DFT results

Formula & Space group & System & Method & Remark & Result & measured \\
\hline
orthorhombic ZrWSi2(010) surface & Pmc2_1, no. 26 & 10.0 Å film & PBE & - & surface energy 1.9 J/m² & - \\
tetragonal PdCo & P4/mmm, no. 123 & - & MEAM (force field) & - & volume 13 Å³ per atom & - \\
rhombohedral Hf2CN(11-20) surface & R-3m, no. 166 & 8.0 Å film & PET-OMat-S (machine-learned potential) & - & surface energy 2.9 J/m² & - \\
cubic SnBaO3 & - & - & mBJ & - & calculated widest gap near the Fermi level 1.763 eV; calculated gap between filled and empty levels 1.763 eV & band gap = 2.95 eV (cubic perovskite, single crystal, optical transmission) \\
BeCdSSe & R3m & (11-20) surface, 3.9 Å film & PET-OMat-S+D3(BJ) (machine-learned potential) & - & surface energy 0.5 J/m² & - \\
MgSiO3 & C2/m & (100) surface, 6.3 Å film & SevenNet-0 (machine-learned potential) & - & surface energy 0.1 J/m² & - \\
Ca2CuO2Cl2 & I4/mmm & (100) surface, 3.8 Å film & LDA & - & work function 5.7 eV & - \\
orthorhombic Ta4NbHfSi12 & I222, no. 23 & - & LAK & - & calculated band gap 0.0 eV & - \\
Pb5Se3Te2 & C2/m & (110) surface, 8.3 Å film & HSE06@PBE & - & ionization energy 5.0 eV & - \\
Li2TaNbO6 & R3 & - & MACE-MPA-0 (machine-learned potential) & - & volume 12 Å³ per atom & - \\
tetragonal Sc2YLaO6 & I-42m, no. 121 & - & PBEsol & - & formation energy -3.5 eV per atom & - \\
2H-WSe2 & - & neutral tungsten-on-selenium antisite defect, 24-atom cell, Se-rich & PET-OMat-S (machine-learned potential) & doubtful: it includes the strain energy of another functional's geometry & formation energy 6.9 eV & - \\
MnSi2O5 & C2/c & Al substituting for Si (4-fold site), 1 in 8 & PBEsol & - & net spin moment of the cell 19 μB; largest spin moment on one atom 3.889 μB & - \\
InGaMgO4 & R3m & - & PBE & - & lattice constant a 3.384 Å; lattice constant c 25.58 Å & - \\
monoclinic Zr2HfS6 & C2/m, no. 12 & - & optB86b-vdW & - & calculated smallest direct gap 0.873 eV & - \\
Nb2PdS6 & - & free-standing 2D crystal & r²SCAN & - & density of states within about 0.4 eV of the Fermi level 0.133 states/eV per atom & - \\